Calculated properties

Sc2In3AlN6 (Pm, no. 6), -2% [100] uniaxial strain; PBEsol; effective mass of electrons: 0.49 m_e
sphalerite ZnTe, -0.8% equibiaxial strain in (001); PBEsol (remark: doubtful); ε∞ (isotropic average): 9.090; direction-averaged n(0): 3.015; vs experiment: unstrained ZnTe (F-43m): electronic permittivity = 7.28; unstrained ZnTe (cubic, point group -43m, F-43m): refractive index = 2.93 (single crystal, at 690 nm)
ScNbO4 (Cmmm, no. 65); HSEsol; calculated band gap: 3.50 eV; vs experiment: ScNbO4 (monoclinic wolframite-type, P2/c): band gap = 4.8 eV (powder, UV-vis diffuse reflectance)
Ta3NbV2N6 (P321, no. 150), -0.8% equibiaxial strain in (0001); PBE (remark: doubtful); DOS within ~0.4 eV of EF: 0.213 states/eV per atom